First-principles data

When the (011) surface of ZrAsS in Immm, #71 is calculated with r2SCAN+rVV10, the work function is 5.02 eV.
When ordered CdTe0.2S0.8 in I-4m2, #119 is calculated with r²SCAN, the shear modulus is 16 GPa and the Young's modulus is 44 GPa.
We ran r²SCAN on the (100) surface of Li4PdAl3 in P-4m2 and found that its surface energy is 1.02 J/m2.
We ran r²SCAN on CeNiBi in F-43m, #216 (remark: the magnetic order is undecided) and found that its net magnetic moment is 0.33 μB/atom.
We ran r2SCAN+rVV10 on the (010) surface of ZrSbSe in Immm and found that its surface energy is 0.66 J/m2.
When the (20-1) surface of Sc4SiN3 in C2/m, #12 is calculated with r²SCAN, the work function is 3.22 eV.
When MgScO(BO3) in Pmc21, #26 is calculated with HSE, the calculated least direct gap is 5.36 eV.
When the (10-1) surface of TiNb2C3 in C2/c is calculated with r²SCAN, the work function is 3.63 eV.
We ran r²SCAN on the (111) surface of double perovskite Na2LiAlH6 and found that its surface energy is 0.49 J/m2.
We ran r2SCAN+rVV10 on the (0001) surface of TlScSe2 in R-3m and found that its surface energy is 0.34 J/m2.
We ran r²SCAN on RbBSe3 in P21/c, #14 and found that its volume is 27.7 Å³/atom. Measurements on it find a volume of 26.77 Å³/atom (diffraction).
When MgTa3Ru4 in Pmmm, #47 is calculated with r²SCAN (remark: the magnetic order is undecided), the largest atomic moment is 0.10 μB, the magnetisation is 0.01 T, the size of the spin polarisation at Fermi level is 11 % and the lead of parallel spins over the best other order is 1 meV per magnetic atom.